1. AlN (space group F4̄3m), (001) biaxial strain, ε = +1.6%: r2SCAN (remark: without LO-TO splitting) highest-frequency Γ mode without LO–TO splitting 654 cm^-1 [experiment: AlN (F-43m): highest zone-centre phonon = 646 cm⁻¹ (film, infrared spectroscopic ellipsometry)]
2. Ba3Ru2O7 (space group I4/mmm), on the lattice of Sr3Ru2O7: PBE average DOS within approximately ±0.4 eV of the Fermi level 0.444 states/eV per atom, degree of spin polarisation around E_F -19.41 %, maximum site-projected spin moment 0.925 μ_B
3. ordered Ge₀.₂₅Si₀.₇₅ (space group P4̄m2), (100) biaxial strain, ε = +1%: GW (G0W0@PBE) computed direct band gap 1.047 eV
4. MgSnNb₂O₈ (space group Amm2): PBE effective mass of electrons 1.18 m₀